Simulation summary

| formula | space group | case | functional | volume per atom [Å³ per atom] | lab value |
|---|---|---|---|---|---|
| Rh2Pd7 intermetallic | Fmmm, no. 69 | - | GGA-PBEsol | 14 | - |
| Y3ScO6 | R-3 | +3% uniaxial strain along [0001] | HSE | 14 | - |
| lanthanum copper oxide La2Cu2O5 | Pbam, no. 55 | +0.8% biaxial strain in the (100) plane | GGA-PBEsol | 12 | unstrained La2Cu2O5 (Pbam): volume = 12.44 Å³/atom (10 K, diffraction) |
| cobalt tin fluoride CoSnF6 | I4/m, no. 87 | spins ferromagnetic | GGA-PBEsol | 15 | CoSnF6 (R-3): volume = 13.65 Å³/atom (diffraction) |